First-principles data

Calculations on In2ScAlO6 (P4/mmm) (on the lattice of La2ScAlO6) with DFT (PBEsol) yield a DOS near EF (about ±0.2 eV) of 0.397 states/eV per atom. With r2SCAN meta-GGA, we obtain for PdTe2 (P-3m1) (+2% uniaxial strain along [1-100], other dimensions held) a DOS near EF (about ±0.2 eV) of 0.460 states/eV per atom, a strain energy per atom of 3.529 meV per atom and a uniaxial normal stress (compression negative) of 2.201 GPa. With DFT-LDA, we obtain for ordered Sn0.25Si0.25Ge0.5 (P3m1) (at 3 GPa) a DOS near EF (about ±0.2 eV) of 0.068 states/eV per atom. Calculations on MoReS2Se2 (P-6m2) with DFT-LDA yield a DOS near EF (about ±0.2 eV) of 0.467 states/eV per atom. With revPBE, we obtain for intermetallic ReMn5Pt2 (Amm2) (remark: doubtful) a DOS near EF (about ±0.2 eV) of 0.540 states/eV per atom. With DFT (PBE), we obtain for WRuO4 (Cmmm) a DOS near EF (about ±0.2 eV) of 0.429 states/eV per atom. Calculations on SnCd3Se2Te2 (P4mm) (+2% biaxial strain in the (001) plane) with DFT-LDA yield a DOS near EF (about ±0.2 eV) of 0.245 states/eV per atom, a strain energy per atom of 7.463 meV per atom and a ⟨σ∥⟩ (tension positive) of 2.416 GPa. With DFT (PBE), we obtain for In2Al5 (R-3m) (+2.4% uniaxial strain along [11-20]) a DOS near EF (about ±0.2 eV) of 0.459 states/eV per atom, a strain energy per atom of 0.276 meV per atom and a uniaxial normal stress (compression negative) of 1.141 GPa. Calculations on strontium ruthenium niobium oxide (Sr2RuNbO6) (C2/m) (+2% uniaxial strain along [010]) with DFT (PBEsol) yield a DOS near EF (about ±0.2 eV) of 0.331 states/eV per atom, a spin polarization around the Fermi energy of -71.22 %, a largest atomic spin magnetic moment of 0.751 μ_B, a strain energy per atom of 2.769 meV per atom and a uniaxial normal stress (compression negative) of 3.773 GPa. Calculations on zirconium molybdenum nitride (ZrMoN2) (P-6m2) (+3% biaxial strain in the (0001) plane, other dimensions held) with DFT-LDA yield a DOS near EF (about ±0.2 eV) of 0.270 states/eV per atom and a mean Fermi velocity ⟨vF⟩ of 2.276 10⁵ m/s. With MS2, we obtain for CeAuSn (P63mc) (+2% uniaxial strain along [0001]) a DOS near EF (about ±0.2 eV) of 2.023 states/eV per atom, a spin polarization around the Fermi energy of 95.61 % and a largest atomic spin magnetic moment of 0.782 μ_B. Calculations on WN (F-43m) with DFT (PBEsol) yield a DOS near EF (about ±0.2 eV) of 0.902 states/eV per atom, a mean Fermi velocity ⟨vF⟩ of 4.898 10⁵ m/s and an E − E(WC-type) of 360.8 meV per atom. Calculations on Ni (Fm-3m) (-0.75% biaxial strain in the (111) plane) with DFT (PBEsol) yield a DOS near EF (about ±0.2 eV) of 1.640 states/eV per atom, a mean Fermi velocity ⟨vF⟩ of 2.862 10⁵ m/s, a spin polarization around the Fermi energy of -79.43 %, a largest atomic spin magnetic moment of 0.595 μ_B, a strain energy per atom of 1.795 meV per atom and a ⟨σ∥⟩ (tension positive) of -3.637 GPa. Experiment gives unstrained Ni (Fm-3m) an ordered moment of 0.62 μB (for Ni, neutron scattering). With PW91, we obtain for tantalum molybdenum sulfide (TaMoS4) (Cm) a DOS near EF (about ±0.2 eV) of 0.453 states/eV per atom. With PBE+D3(BJ), we obtain for GaVS2Se2 (P-4m2) (-1.5% biaxial strain in the (001) plane) a DOS near EF (about ±0.2 eV) of 0.479 states/eV per atom, a spin polarization around the Fermi energy of 63.06 %, a largest atomic spin magnetic moment of 1.043 μ_B, a strain energy per atom of 2.694 meV per atom and a ⟨σ∥⟩ (tension positive) of -1.094 GPa. With DFT (PBE), we obtain for B8 FeO (P63/mmc) (+3% uniaxial strain along [11-20]) a DOS near EF (about ±0.2 eV) of 0.824 states/eV per atom, a mean Fermi velocity ⟨vF⟩ of 1.901 10⁵ m/s, a largest atomic spin magnetic moment of 3.194 μ_B, a strain energy per atom of 3.037 meV per atom and a uniaxial normal stress (compression negative) of 3.397 GPa. Measurements on FeO (Fm-3m) find an ordered moment of 4.03 μB (for Fe, for the composition Fe₀.₉₉O, at 8 K, by neutron diffraction, on a powder). With DFT (PBE), we obtain for Hg2AsF (P-6m2) (-0.75% biaxial strain in the (0001) plane) a DOS near EF (about ±0.2 eV) of 0.272 states/eV per atom, a mean Fermi velocity ⟨vF⟩ of 6.001 10⁵ m/s and a ⟨σ∥⟩ (tension positive) of -0.784 GPa. With DFT-LDA, we obtain for beryllium lead arsenide (BePbAs2) (R3m) a DOS near EF (about ±0.2 eV) of 0.112 states/eV per atom. Calculations on PbZnSSe (P4/mmm) with SCAN yield a DOS near EF (about ±0.2 eV) of 0.186 states/eV per atom and a mean Fermi velocity ⟨vF⟩ of 7.234 10⁵ m/s. Calculations on nickel magnesium germanide (Ni4MgGe) (P-6m2) (at 10 GPa) with rSCAN yield a DOS near EF (about ±0.2 eV) of 0.574 states/eV per atom. Calculations on MoRu2Al (Fm-3m) with optB88-vdW yield a DOS near EF (about ±0.2 eV) of 0.980 states/eV per atom, a mean Fermi velocity ⟨vF⟩ of 2.370 10⁵ m/s, a G_VRH of 74.67 GPa, a Young's modulus (Voigt–Reuss–Hill average) of 203.3 GPa, a C11 of 307.0 GPa and a C12 of 212.7 GPa. Calculations on intermetallic IrAg (P-6m2) (on the lattice of CoAg) with r2SCAN meta-GGA yield a DOS near EF (about ±0.2 eV) of 1.141 states/eV per atom and a mean Fermi velocity ⟨vF⟩ of 3.298 10⁵ m/s. With r2SCAN meta-GGA, we obtain for Be (P63/mmc) a DOS near EF (about ±0.2 eV) of 0.064 states/eV per atom. Calculations on intermetallic Ag2Cu2In3Sn (Pmm2) with DFT (PBE) yield a DOS near EF (about ±0.2 eV) of 0.326 states/eV per atom. With PW91, we obtain for Ta2PSbS2 (Cm) (+0.75% shear strain between [010] and [100]) a DOS near EF (about ±0.2 eV) of 0.335 states/eV per atom. Calculations on praseodymium nitride (PrN) (Fm-3m) with r2SCAN meta-GGA yield a DOS near EF (about ±0.2 eV) of 3.250 states/eV per atom, a mean Fermi velocity ⟨vF⟩ of 0.506 10⁵ m/s, a spin polarization around the Fermi energy of 96.50 % and a largest atomic spin magnetic moment of 1.763 μ_B. With optB88-vdW, we obtain for rutile RuO2 (+1% uniaxial strain along [001]) a DOS near EF (about ±0.2 eV) of 0.540 states/eV per atom, a strain energy per atom of 1.095 meV per atom and a uniaxial normal stress (compression negative) of 3.815 GPa. Calculations on FeNiAsCl (Pmm2) with rev-vdW-DF2 (remark: not the ground state) yield a DOS near EF (about ±0.2 eV) of 0.973 states/eV per atom, a mean Fermi velocity ⟨vF⟩ of 1.617 10⁵ m/s, a spin polarization around the Fermi energy of -40.12 % and a largest atomic spin magnetic moment of 2.428 μ_B. With r2SCAN meta-GGA, we obtain for L10 AgAu (P4/mmm) (+2% uniaxial strain along [100]) a DOS near EF (about ±0.2 eV) of 0.273 states/eV per atom, a mean Fermi velocity ⟨vF⟩ of 13.08 10⁵ m/s, a strain energy per atom of 1.096 meV per atom and a uniaxial normal stress (compression negative) of 1.016 GPa. Calculations on barium tungsten selenide (Ba3WSe6) (Fm-3m) with AM05 yield a DOS near EF (about ±0.2 eV) of 0.462 states/eV per atom. With AM05, we obtain for ZrTiSi4 (F222) a DOS near EF (about ±0.2 eV) of 0.353 states/eV per atom. Calculations on chromium zinc thallium selenide (CrZn3Tl2Se4) (P-4m2) (on the lattice of CrCo3Tl2Se4) with DFT-LDA yield a DOS near EF (about ±0.2 eV) of 0.422 states/eV per atom, a spin polarization around the Fermi energy of -4.00 % and a largest atomic spin magnetic moment of 3.432 μ_B.